Computed values

Mn5B3 (I4/mcm)
functional: r2SCAN meta-GGA
direction-averaged coefficient of linear thermal expansion (CLTE) at 300 K: 10.1 10⁻⁶/K
mean coefficient of linear thermal expansion from 300 to 1000 K: 12.1 10⁻⁶/K
full-QHA average linear expansion coefficient α at 300 K: 10.6 10⁻⁶/K
thermal expansivity due to electrons: 0.2 10⁻⁶/K
Grüneisen parameter γ at 300 K: 1.55
isochoric temperature derivative of pressure at 300 K: 5.4 MPa/K

TiCrP (P-62m)
functional: r2SCAN meta-GGA
direction-averaged coefficient of linear thermal expansion (CLTE) at 300 K: 10.9 10⁻⁶/K
full-QHA average linear expansion coefficient α at 300 K: 11.9 10⁻⁶/K
thermal expansivity due to electrons: 0.1 10⁻⁶/K
Grüneisen parameter γ at 300 K: 2.23
isochoric temperature derivative of pressure at 300 K: 6.3 MPa/K
zero-point lattice expansion ΔV/V: 0.72 % of volume

cadmium diarsenide (CdAs2) (I4122)
functional: r2SCAN+rVV10
direction-averaged coefficient of linear thermal expansion (CLTE) at 300 K: 8.2 10⁻⁶/K
mean coefficient of linear thermal expansion from 300 to 1000 K: 8.5 10⁻⁶/K
full-QHA average linear expansion coefficient α at 300 K: 8.5 10⁻⁶/K
Grüneisen parameter γ at 300 K: 0.72
isochoric temperature derivative of pressure at 300 K: 1.1 MPa/K
zero-point lattice expansion ΔV/V: 0.32 % of volume

Nb3AsTe3 (P63/m)
functional: r2SCAN meta-GGA
direction-averaged coefficient of linear thermal expansion (CLTE) at 300 K: 10.4 10⁻⁶/K
mean coefficient of linear thermal expansion from 300 to 1000 K: 11.0 10⁻⁶/K
full-QHA average linear expansion coefficient α at 300 K: 11.0 10⁻⁶/K
thermal expansivity due to electrons: 0.3 10⁻⁶/K
Grüneisen parameter γ at 300 K: 1.32
isochoric temperature derivative of pressure at 300 K: 2.1 MPa/K

thortveitite (Sc2Si2O7) (C2/m)
functional: r2SCAN meta-GGA
direction-averaged coefficient of linear thermal expansion (CLTE) at 300 K: 2.7 10⁻⁶/K
mean coefficient of linear thermal expansion from 300 to 1000 K: 4.1 10⁻⁶/K
full-QHA average linear expansion coefficient α at 300 K: 2.8 10⁻⁶/K
Grüneisen parameter γ at 300 K: 0.58
isochoric temperature derivative of pressure at 300 K: 1.4 MPa/K
zero-point lattice expansion ΔV/V: 0.66 % of volume
observed: linear thermal expansion coefficient 5.4 10⁻⁶/K (polycrystal, 295 to 1523 K, dilatometry up to 1250 °C)

MoP (P-6m2)
functional: r2SCAN meta-GGA
direction-averaged coefficient of linear thermal expansion (CLTE) at 300 K: 5.5 10⁻⁶/K
mean coefficient of linear thermal expansion from 300 to 1000 K: 6.3 10⁻⁶/K
full-QHA average linear expansion coefficient α at 300 K: 5.6 10⁻⁶/K
thermal expansivity due to electrons: 0.1 10⁻⁶/K
Grüneisen parameter γ at 300 K: 1.49
isochoric temperature derivative of pressure at 300 K: 3.7 MPa/K

Pd4S (P-421c)
functional: r2SCAN meta-GGA
direction-averaged coefficient of linear thermal expansion (CLTE) at 300 K: 15.7 10⁻⁶/K
full-QHA average linear expansion coefficient α at 300 K: 18.0 10⁻⁶/K
thermal expansivity due to electrons: 0.1 10⁻⁶/K
Grüneisen parameter γ at 300 K: 2.67
isochoric temperature derivative of pressure at 300 K: 7.1 MPa/K
zero-point lattice expansion ΔV/V: 0.48 % of volume

wurtzite zinc oxide (P63mc)
functional: r2SCAN meta-GGA
direction-averaged coefficient of linear thermal expansion (CLTE) at 300 K: 3.8 10⁻⁶/K
mean coefficient of linear thermal expansion from 300 to 1000 K: 5.4 10⁻⁶/K
full-QHA average linear expansion coefficient α at 300 K: 3.9 10⁻⁶/K
Grüneisen parameter γ at 300 K: 0.60
isochoric temperature derivative of pressure at 300 K: 1.7 MPa/K
zero-point lattice expansion ΔV/V: 0.70 % of volume
observed: linear thermal expansion coefficient 6.77 10⁻⁶/K (hexagonal, 298 to 1273 K), Grüneisen parameter 0.66 (298 K)

hexagonal Pd2Ge
functional: r2SCAN meta-GGA
direction-averaged coefficient of linear thermal expansion (CLTE) at 300 K: 14.3 10⁻⁶/K
mean coefficient of linear thermal expansion from 300 to 1000 K: 14.8 10⁻⁶/K
full-QHA average linear expansion coefficient α at 300 K: 16.6 10⁻⁶/K
thermal expansivity due to electrons: 0.1 10⁻⁶/K
Grüneisen parameter γ at 300 K: 2.63
isochoric temperature derivative of pressure at 300 K: 6.9 MPa/K

Sc2Al (P63/mmc)
functional: r2SCAN meta-GGA
direction-averaged coefficient of linear thermal expansion (CLTE) at 300 K: 10.7 10⁻⁶/K
mean coefficient of linear thermal expansion from 300 to 1000 K: 11.3 10⁻⁶/K
full-QHA average linear expansion coefficient α at 300 K: 11.1 10⁻⁶/K
Grüneisen parameter γ at 300 K: 1.25
isochoric temperature derivative of pressure at 300 K: 2.3 MPa/K
zero-point lattice expansion ΔV/V: 0.48 % of volume

TiCuSn (P63mc)
functional: r2SCAN meta-GGA
direction-averaged coefficient of linear thermal expansion (CLTE) at 300 K: 8.1 10⁻⁶/K
mean coefficient of linear thermal expansion from 300 to 1000 K: 8.8 10⁻⁶/K
full-QHA average linear expansion coefficient α at 300 K: 8.5 10⁻⁶/K
thermal expansivity due to electrons: 0.1 10⁻⁶/K
Grüneisen parameter γ at 300 K: 0.90
isochoric temperature derivative of pressure at 300 K: 2.1 MPa/K

zirconium dodecaboride (ZrB12) (Fm-3m)
functional: r2SCAN meta-GGA
direction-averaged coefficient of linear thermal expansion (CLTE) at 300 K: 5.3 10⁻⁶/K
mean coefficient of linear thermal expansion from 300 to 1000 K: 7.8 10⁻⁶/K
full-QHA average linear expansion coefficient α at 300 K: 5.5 10⁻⁶/K
Grüneisen parameter γ at 300 K: 1.34
isochoric temperature derivative of pressure at 300 K: 3.7 MPa/K
zero-point lattice expansion ΔV/V: 1.17 % of volume

Al2SbAs (I-42d)
functional: r2SCAN+rVV10
direction-averaged coefficient of linear thermal expansion (CLTE) at 300 K: 4.5 10⁻⁶/K
mean coefficient of linear thermal expansion from 300 to 1000 K: 5.2 10⁻⁶/K
full-QHA average linear expansion coefficient α at 300 K: 4.6 10⁻⁶/K
Grüneisen parameter γ at 300 K: 0.62
isochoric temperature derivative of pressure at 300 K: 0.89 MPa/K
zero-point lattice expansion ΔV/V: 0.41 % of volume

barium tetratitanate (BaTi4O9) (Pmmn)
functional: r2SCAN meta-GGA
direction-averaged coefficient of linear thermal expansion (CLTE) at 300 K: 8.1 10⁻⁶/K
mean coefficient of linear thermal expansion from 300 to 1000 K: 9.4 10⁻⁶/K
full-QHA average linear expansion coefficient α at 300 K: 8.7 10⁻⁶/K
Grüneisen parameter γ at 300 K: 1.45
isochoric temperature derivative of pressure at 300 K: 3.6 MPa/K
zero-point lattice expansion ΔV/V: 0.67 % of volume
observed: linear thermal expansion coefficient 9.1 10⁻⁶/K (ceramic)

BaSi4O9 (P-6c2)
functional: r2SCAN meta-GGA
direction-averaged coefficient of linear thermal expansion (CLTE) at 300 K: 3.0 10⁻⁶/K
mean coefficient of linear thermal expansion from 300 to 1000 K: 4.4 10⁻⁶/K
full-QHA average linear expansion coefficient α at 300 K: 3.0 10⁻⁶/K
Grüneisen parameter γ at 300 K: 0.61
isochoric temperature derivative of pressure at 300 K: 1.3 MPa/K
zero-point lattice expansion ΔV/V: 0.68 % of volume

D03 Cu3Al
functional: r2SCAN meta-GGA
direction-averaged coefficient of linear thermal expansion (CLTE) at 300 K: 16.2 10⁻⁶/K
mean coefficient of linear thermal expansion from 300 to 1000 K: 17.0 10⁻⁶/K
full-QHA average linear expansion coefficient α at 300 K: 18.0 10⁻⁶/K
Grüneisen parameter γ at 300 K: 2.24
isochoric temperature derivative of pressure at 300 K: 7.1 MPa/K
zero-point lattice expansion ΔV/V: 0.63 % of volume